First-principles data

CuCrO(PO4) (space group C2/c); PBE+U; cell volume per atom: 10.9 Å^3/atom
double perovskite Sr2InTaO6; r2SCAN; computed band gap: 4.79 eV; vs measured: band gap 3.84 eV (powder, diffuse reflectance)
La3Ce4O10Te2 (space group I4mm); PBE; mass per unit volume: 6.74 g/cm^3; formation energy ΔEcp relative to the most competing phases: 11 meV/atom; E_coh: 6.67 eV/atom; DOS at the Fermi level: 0.84 per eV per atom
dipalladium silicide (space group P-62m), compare: elements; PBEsol; V0 (PBEsol): 13.88 Å^3/atom; formation energy calculated with the PBEsol functional: -0.764 eV/atom; vs measured: volume 13.94 Å³/atom (diffraction), formation enthalpy -240.2 kJ/mol
CoAs2O6 (space group P-31m); r2SCAN; cell volume per atom: 9.9 Å^3/atom
CaHfNi4Si4 (space group P4/mmm); r2SCAN; E_form: -0.70 eV/atom
Li4GdLuIn2 (space group P4/mmm); r2SCAN; cell volume per atom: 19.8 Å^3/atom
KCo2F6 (space group Cm); r2SCAN+U; cell volume per atom: 15.3 Å^3/atom